r2SCAN+rVV10 run on Sr2HfGeO6 (C2/m) finished: magnetic moment per atom = 0.0 Bohr magnetons per atom
HSE06 run on orthorhombic Cu4TiO4 (Immm, orthorhombic) finished: magnetic moment per atom = 0.0 Bohr magnetons per atom
r²SCAN run on tetragonal YScGe (P4/nmm, tetragonal) finished: magnetic moment per atom = 0.1 Bohr magnetons per atom
r2SCAN+rVV10 run on monoclinic SrZr2N2Br4 (P21/m, monoclinic) finished: magnetic moment per atom = 0.0 Bohr magnetons per atom
r2SCAN+rVV10 run on Cu13Ti5Se16 (Pmm2) (remark: the magnetic order is undecided) finished: magnetic moment per atom = 0.0 Bohr magnetons per atom
HSE06 run on NaCd2InTe4 (I-42m) finished: magnetic moment per atom = 0.0 Bohr magnetons per atom
r²SCAN run on trigonal EuZn2Sb2 (P-3m1, trigonal) finished: magnetic moment per atom = 1.4 Bohr magnetons per atom; vs measured: saturation moment per atom = 1.318 μB (trigonal, single crystal, in a saturating field, 1.72 K, SQUID magnetisation)
r²SCAN run on RuSn2 (Fm-3m) finished: magnetic moment per atom = 0.0 Bohr magnetons per atom